| Formula | Space group | Case | Theory | Remark | Result | lab value |
|---|---|---|---|---|---|---|
| Cu-Al compound Cu₂Al | I4/mmm | - | vdW-DF3-opt2 | - | average volume per atom 12.4 A^3/atom | - |
| LiO2Cl | Cmcm | - | SevenNet-l3i5 (machine-learned potential) | - | average volume per atom 15.5 A^3/atom | LiO2Cl (P42/ncm): volume = 14.35 Å³/atom (293 K, diffraction) |
| copper cadmium gallium selenide CuCd₂GaSe₄ | I-4 | (110) plane strained biaxially by -3.6%, remaining dimensions unchanged | SevenNet-l3i5 (machine-learned potential) | - | total energy per atom referenced to zero strain 26.06 meV atom⁻¹; avg. in-plane stress (+ = tension) -4.788 GPa | - |
| MgZn₃S₂Te₂ | R3m | - | vdW-DF-cx | - | average electron effective mass 0.14 m0 | - |
| Sr₄Te₂Br₃Cl | Cm | - | rVV10 | - | highest zone-center phonon frequency of the computed cell 172.8 cm-1; enthalpy of mixing ΔH_mix from the P-3m1 end members Sr₂TeBr₂ and Sr₂TeCl₂ 3.649 meV atom⁻¹ | - |
| GeSi₇ | P-4m2 | - | PBEsol on HSE06 bands+SOC | - | directionally averaged electron mobility at room temperature 808.5 cm2/V·s; electron mobility in the ab plane at room temperature 850.7 cm2/V·s; μe along c at room temperature 724.0 cm2/V·s; Tr(μh)/3 at room temperature 759.8 cm2/V·s; in-plane (ab) hole mobility at room temperature 762.5 cm2/V·s; hole mobility along the c axis at room temperature 754.5 cm2/V·s | - |
| Zr4GaGeC2 | P-6m2 | - | HSE06 | - | formation energy from the elements -0.92 eV per atom | - |
| CGe8Si3 | P3m1 | - | PET-OMAD-S (machine-learned potential) | - | average volume per atom 20.0 A^3/atom | - |
| Pb₃ZnSe₂Te₂ | R3m | - | PBEsol | without LO-TO splitting | highest phonon wavenumber at q = 0 (without LO–TO splitting) 145 cm-1 | - |
| Al₆TeSe₅ | C2/m | - | r2SCAN+rVV10 | doubtful: it includes the strain energy of another functional's geometry | formation energy from the elements -0.40 eV per atom | - |
| GaAl2PAs2 | I-4m2 | +1.2% biaxial strain in the (001) plane | PBEsol | - | total energy per atom referenced to zero strain 2.137 meV atom⁻¹; avg. in-plane stress (+ = tension) 1.342 GPa | - |
| MgCu2SiS4 | Pmn21 | +0.5% biaxial strain in the (001) plane | PBEsol | - | static relative permittivity 9.0 | - |